Computed values

formula & symmetry & system & theory & remark & result & observed \\
\hline
Cd12S9TeSe2 & P31m, trigonal & - & PBEsol & - & mean atomic volume 26.1 Å³/atom & - \\
ordered Sc0.75In0.25N & P2/c, monoclinic & - & LDA & doubtful: it includes the strain energy of another functional's geometry & enthalpy of formation -1.77 eV/atom & - \\
AuSn2 & Pbca & Ga substituting for Sn (site 1 of 2), 1 in 16 & PBEsol & doubtful: the average over energy may be far from the value at the Fermi level itself, and can even change the other way & electronic DOS in a window of about ±0.4 eV centered on the Fermi energy 0.359 states/eV per atom & - \\
ordered Ga0.5Al1.5O3 & R3, rhombohedral & - & PBE & - & calculated maximum bandgap in the neighbourhood of the Fermi energy 4.870 eV; calculated electronic gap between occupied and empty levels 4.870 eV & Ga0.5Al1.5O3 (alloy, R-3c): band gap = 7.88 eV (film, XPS energy-loss onset) \\
ordered Mg0.75Zn0.25O & R-3m, rhombohedral & - & rigid-ion Morse (force field) & - & mean atomic volume 9.4 Å³/atom & - \\
MnP-type PdGe & Pnma, orthorhombic & Ge-site Si (SiGe), with 6.25% silicon & PBE & - & unit cell dimension a 5.857 Å; lattice constant b 3.555 Å; unit cell dimension c 6.337 Å; average distance from the dopant site to its 8 nearest neighbors 2.636 Å; ΔV/V (per-atom volumes) -0.557 % & - \\
yttrium palladium germanide YPdGe & F-43m, cubic & - & PET-MAD-S 1.6 (machine-learned potential) & - & mean atomic volume 21.8 Å³/atom & - \\
hafnium rhodium silicide HfRhSi & P-62m, hexagonal & - & PET-MAD-S 1.6 (machine-learned potential) & - & mean atomic volume 15.5 Å³/atom & - \\
V4Sn3GeH4 & P-6m2 & - & MACE-MPA-0 (machine-learned potential) & doubtful: it relaxed to a cell whose proportions differ from the given one's by over 8% & arithmetic mean of the Voigt and Reuss shear moduli 49.71 GPa; VRH Young's modulus 129.7 GPa; second-order elastic constant C11 177.2 GPa; second-order elastic constant C12 79.33 GPa; second-order elastic constant C13 74.69 GPa; second-order elastic constant C33 181.3 GPa & - \\
rock-salt CaS & Fm-3m, cubic & - & r2SCAN & doubtful: it includes the strain energy of another functional's geometry & enthalpy of formation -2.45 eV/atom & formation enthalpy = -480 kJ/mol (298 K) \\
Au2Cu intermetallic & P-3m1, trigonal & - & SevenNet-0 (machine-learned potential) & - & enthalpy of formation -0.01 eV/atom & - \\
ordered K0.4Na0.6Cl & I4/mmm, tetragonal & - & PBE+D3 & - & CBM effective mass 0.43 m₀ & - \\
BaPbAlTaO6 & F-43m, cubic & - & revPBE & doubtful & harmonic mean of the directional hole effective masses 1.801 m₀ & - \\
HfZr2CN2 & P-3m1, trigonal & C-site P (PC), substitution level 1/4 & PBE & doubtful: it includes the strain energy of another functional's geometry & substitution energy 1.30 eV & - \\
Cs2SnBr3Cl3 & Fmm2, orthorhombic & - & LDA & - & mean atomic volume 30.3 Å³/atom & - \\
TaW intermetallic & Cmme, orthorhombic & (010) surface plane, 4.6 Å thick layer & LDA & - & electronic DOS in a window of about ±0.2 eV centered on the Fermi energy 1.288 states/eV per atom & - \\
iron nickel boride FeNiB2 & Amm2, orthorhombic & (010) surface plane, 5.7 Å thick layer & PBEsol & - & mean distance to the closest neighbouring atom 1.904 Å; film thickness (nucleus to nucleus) 4.161 Å; minimum nearest-neighbour distance 1.754 Å & - \\
indium gallium telluride InGa5Te6 & Cm, monoclinic & - & r2SCAN+rVV10 & - & calculated smallest direct gap 0.937 eV & - \\
α-Na2IrO3 & - & - & LDA & - & electronic DOS in a window of about ±0.4 eV centered on the Fermi energy 0.516 states/eV per atom; spin polarization near E_F -32.53 %; maximum spin magnetic moment on a single atom 0.563 μ_B & ordered moment = 0.22 μB (for Ir, zigzag order, neutron diffraction) \\
LiAg7 intermetallic & Fm-3m, cubic & - & PBE & - & electronic DOS in a window of about ±0.4 eV centered on the Fermi energy 0.281 states/eV per atom & - \\
tungsten titanium carbide WTi5C6 & C2/m, monoclinic & - & SevenNet-l3i5 (machine-learned potential) & - & mean atomic volume 10.3 Å³/atom & - \\
zirconium tantalum carbide ZrTa4C5 & R-3m, rhombohedral & neutral Zr vacancy defect (VZr), 40-atom supercell, referenced to the pure elements & r2SCAN & - & defect formation enthalpy ΔH_f 5.88 eV & - \\
low kalsilite (KAlSiO4) & - & Si-site In (InSi), substitution level 1/6 & r2SCAN & - & net spin magnetization integrated over the cell 1.001 μ_B; maximum spin magnetic moment on a single atom 0.119 μ_B & - \\
ordered Ge1.5Si1.5N4 & C2, monoclinic & Si-site Bi (BiSi) (site 2 of 2), substitution level 1/6 & LAK & - & net spin magnetization integrated over the cell 1 μ_B; maximum spin magnetic moment on a single atom 0.206 μ_B & - \\
AgPAsI & Pmm2, orthorhombic & - & PBEsol & - & unit cell dimension a 3.569 Å; lattice constant b 4.283 Å; unit cell dimension c 6.005 Å & - \\
O3-NaScO2 & - & neutral Sc vacancy defect (VSc), 28-atom host supercell & mBJ & - & calculated maximum bandgap in the neighbourhood of the Fermi energy 3.789 eV; calculated electronic gap between occupied and empty levels 0.634 eV & - \\
ordered MoS0.5Se1.5 & P2/m, monoclinic & nanosheet, 2 monolayers & HSE06@PBE & - & calculated smallest direct gap 1.788 eV & - \\
iron indium carbide Fe3InC & Pm-3m, cubic & - & PBEsol & - & magnetization M 0.64 Bohr magnetons per atom & - \\
MoSSe & - & Se-site Cl (ClSe) in a sheet, with 25% chlorine & LDA & doubtful & work function Φ 4.14 eV & - \\
InAl6 & C2/m & - & PET-OMAD-S (machine-learned potential) & - & enthalpy of formation 0.08 eV/atom & - \\
hafnium tungsten chromium nitride HfW2CrN2 & P4mm, tetragonal & - & PET-OMat-S (machine-learned potential) & - & lowest optical phonon frequency at Γ (imaginary shown as negative) 106.6 cm-1 & - \\
HgCdS2 & P63mc & Se substituting for S (next to 3 Cd and 1 Hg), 1 in 16 & PBEsol & - & substitution energy 0.12 eV & - \\